compound, symmetry, case, method, remark, result, experiment
In3Sb2As, C2221, -, DFT-PBE, -, atomic volume 34.1 Å3/atom, -
Chevrel-phase TlMo6S8, -, -, PET-OMat-S (machine-learned potential), -, atomic volume 19.7 Å3/atom, -
Co9PtNi2, P4/mmm, +4.5% biaxial strain in the (001) plane, DFT-PBEsol, -, magnetic moment per atom 1.38 μB per atom, -
α-germanium(II) telluride, -, -, PET-OMAD-S (machine-learned potential), without LO-TO splitting, maximum zone-center phonon frequency (no LO-TO splitting) 107 cm^-1, "highest zone-centre phonon 127 cm⁻¹ (rhombohedral ferroelectric, Raman scattering)"